At the SevenNet-0 (machine-learned potential) level, V3Ru2 (P4/mmm) (+1% biaxial strain in the (110) plane) shows a strain energy of 2.387 meV/atom and a ⟨σ∥⟩ (tension positive) of 2.798 GPa.
At the r2SCAN+D3(BJ) level, C7H5NO5 (P-1) (biaxially strained by -0.8% in the (100) plane) shows a mh* (harmonic average over directions) of 3.320 mₑ.
At the r2SCAN+D3(BJ) level, C16H6Cl2N4 (P21/c) shows a mean atomic volume of 11.2 Å³/atom. In the lab, it shows a volume of 11.69 Å³/atom (296 K, diffraction).
According to hybrid DFT (HSE06), Ge2PbSSe2 (P3m1) has a calculated minimum vertical band gap of 0.340 eV.
According to SCAN+rVV10, GeAs4STe6 (P-3m1) (+0.5% biaxial strain in the (0001) plane) has a strain energy of 0.390 meV/atom and a ⟨σ∥⟩ (tension positive) of 0.514 GPa.
According to DFT (r2SCAN), CdNiOS (P4/nmm) has a ΔHf of -0.67 eV/atom.
According to MS-PBEl, Ti3S4Te2 (P-3m1) has a near-Fermi-level density of states (DOS, window half-width ≈ 0.2 eV) of 0.350 states/eV per atom.
According to MACE-MPA-0 (machine-learned potential), Mn2CoGe (P4/mmm) has a C44 of 128.3 GPa, a ν_VRH of 0.260, a polycrystalline longitudinal elastic wave velocity vl of 5.257 km/s, a polycrystalline shear wave velocity of 2.994 km/s and a Debye characteristic temperature from elastic data of 430.2 K.
At the HSE06+BSE level, K2FeFCl4 (P4/mmm) (remark: not the ground state) shows an Eb^exc of the direct-exciton ground state of 2.080 eV and an optical gap (lowest bright exciton) of 1.741 eV.
At the DFT (LDA) level, BaHfO8Sb2 (C2/m) ((001)-plane biaxial strain: +1.5%, cell clamped out of plane) shows an effective mass of electrons of 0.45 mₑ.
At the PET-OMat-S+D3(BJ) (machine-learned potential) level, As4CdGa2Si (I-42m) (remark: without LO-TO splitting) shows an ω_max(Γ) of 386 cm⁻¹.
At the PET-OMat-S (machine-learned potential) level, RbKLiP (P63mc) (remark: doubtful: it relaxed to a cell whose proportions differ from the given one's by over 8%) shows a C44 of 5.54 GPa, a ν_VRH of 0.223, a polycrystalline longitudinal elastic wave velocity vl of 3.042 km/s, a polycrystalline shear wave velocity of 1.817 km/s and a Debye characteristic temperature from elastic data of 185.9 K.
At the DFT-PBEsol level, Ni3C (P6322) shows a bulk modulus of 241 GPa.
At the BLYP level, Cs2H5In (P4/mmm) (uniaxial [110] strain of +2%, laterally clamped) shows a calculated band gap of 1.76 eV.
At the DFT-PBEsol level, RuIrCo (P3m1) shows a near-Fermi-level density of states (DOS, window half-width ≈ 0.2 eV) of 1.057 states/eV per atom, an electron spin polarization in an energy window around EF of -0.18 % and a highest spin magnetic moment among all atomic sites of 1.535 Bohr magnetons.
According to DFT-PBEsol, NiAs-type NbS (P63/mmc) (ε_[11-20] = -0.75%, uniaxial) has a mean atomic volume of 15.1 Å³/atom. Measurements on unstrained NbS (P63/mmc) find a volume of 15.42 Å³/atom (diffraction).